## Zn2TeSe [P3m1]
rev-vdW-DF2 results
hole mass (harmonic mean over directions): 0.189 m_e

## gallium selenide, 2D form
PBE+D3(BJ) results
lattice constant a: 3.770 Å
mean distance to the nearest neighbour: 2.463 Å
height between the outermost atoms: 4.817 Å

## molybdenum ditelluride, 2D form, 2L, θ = 180°, Te atop Mo
r2SCAN+rVV10 results
ionization potential: 5.05 eV

## WSSe, 2D form, 2L, θ = 180°, Se atop S
LDA+SOC results
remark: doubtful
electron affinity: 5.01 eV

## Al2CuS4, 2D form, parallel-stacked bilayer, S on top of Cu
PBE+D3 results
density of states within about 0.2 eV of the Fermi level: 0.303 states/eV per atom
binding energy of the two layers: 0.769 J/m²

## InS, sheet, two layers, turned 180°, S over In
PBE+D3(BJ) results
electron affinity: 4.70 eV

## zinc metasilicate [C2/m]
GGA-PBE results
volume: 9.8 Å³ per atom
experimental value: ZnSiO3 (C2/c): volume = 11.05 Å³/atom (diffraction)

## WSeTe, 2D form
vdW-DF-C09 results
computed smallest direct gap: 1.431 eV

## WNbS4 [P-6m2]
vdW-DF-cx results
volume: 18.3 Å³ per atom

## titanium diselenide, 2D form
r²SCAN results
density of states within about 0.2 eV of the Fermi level: 0.273 states/eV per atom

## platinum diselenide, 2D form
LDA results
electron affinity: 4.50 eV

## Mo2PtAg [Pmm2]
PW91 results
computed band gap: 0.00 eV